When TiCo4Au [F-43m] is calculated with r2SCAN+rVV10 (remark: doubtful), the formation energy from the elements is -0.2 eV atom⁻¹.

When In2PSb [R3m] (at 1.5 GPa) is calculated with r²SCAN, the cell length a is 4.362 Å, the lattice constant c is 21.50 Å, the density is 5.377 g/cc, the average nearest-neighbour interatomic distance is 2.611 Å, the minimum first-shell coordination distance d_min of Sb is 2.743 Å and the maximum first-shell bond length around antimony is 2.805 Å.

When BiInO2S [P4mm] is calculated with r²SCAN, the density is 7.002 g/cc, the average nearest-neighbour interatomic distance is 2.247 Å, the cell length a is 3.927 Å, the lattice constant c is 5.963 Å and the In-site bond length averaged over the 5 nearest neighbours is 2.207 Å.

We ran PBEsol on AgGaSe2 [P-4m2] and found that its lowest zone-centre optic mode frequency (negative when imaginary) is 37.96 cm^-1, its orientation-averaged phonon thermal conductivity at 300 K is 1.740 W/mK, its lattice thermal conductivity κ_⊥ (normal to c) at 300 K is 1.918 W/mK, its lattice contribution to the c-axis thermal conductivity at 300 K is 1.385 W/mK and its average κ_L at 300 K (isotopically pure) is 1.748 W/mK. Experimentally, AgGaSe2 (I-42d) has a thermal conductivity of 1.1 W/(m K) (single crystal, in the basal plane) and a thermal conductivity of 1 W/(m K) (single crystal, along c). Experimentally, AgGaSe2 (I-42d) has a thermal conductivity of 1.1 W/(m K) (295 K, earlier value).

When Mg3ZnO4 [P3m1] (+1% uniaxial strain along [0001]) is calculated with PBEsol, the average volume per atom is 12 A^3/atom.

We ran PBEsol on HfNbO4 [I-4m2] and found that its C33 is 159.8 GPa, its C44 is 19.49 GPa, its Poisson's ratio from the Hill-averaged bulk and shear moduli is 0.424, its v_L (polycrystal) is 5.612 km/s, its polycrystalline shear wave velocity is 2.040 km/s and its Debye temperature from elastic constants is 289.7 K.

When Pd3Au [I4/mmm] (at 8 GPa) is calculated with LDA, the electronic DOS in a window of about ±0.2 eV centered on the Fermi energy is 1.492 states/eV per atom and the Fermi velocity averaged over the Fermi surface is 2.622 10⁵ m/s.

We ran PBEsol on MoAu3 [R-3m] (on the lattice of MoPd3) and found that its lowest zone-centre optic mode frequency (negative when imaginary) is 62.52 cm^-1.

When Lu3ZrO [Pm-3m] is calculated with rSCAN, the average volume per atom is 21 A^3/atom.

When CaScS2 [R-3m] is calculated with r²SCAN, the computed bandgap is 0.0 eV.

We ran PBEsol on LaAu4Sb [F-43m] (remark: without LO-TO splitting) and found that its highest phonon wavenumber at q = 0 (without LO–TO splitting) is 188 cm^-1.

When HfNbMo3 [R3m] is calculated with r²SCAN, the density is 10.92 g/cc, the average nearest-neighbour interatomic distance is 2.737 Å, the cell length a is 4.523 Å, the lattice constant c is 14.40 Å and the Hf-site bond length averaged over the 14 nearest neighbours is 2.996 Å.

We ran LDA on ZrAgSn [I4mm] and found that its electronic DOS in a window of about ±0.2 eV centered on the Fermi energy is 0.610 states/eV per atom and its Fermi velocity averaged over the Fermi surface is 4.444 10⁵ m/s.

When KTaF6 [R-3] is calculated with r²SCAN, the average volume per atom is 24 A^3/atom.

We ran PBEsol on ScPdPtZn [F-43m] (remark: doubtful: the cell is unstable against strain in DFT) and found that its C11 is 139.9 GPa, its C12 is 162.7 GPa and its C44 is 68.70 GPa.

When B3AlP2As2 [R3m] is calculated with PBEsol, the average volume per atom is 14 A^3/atom.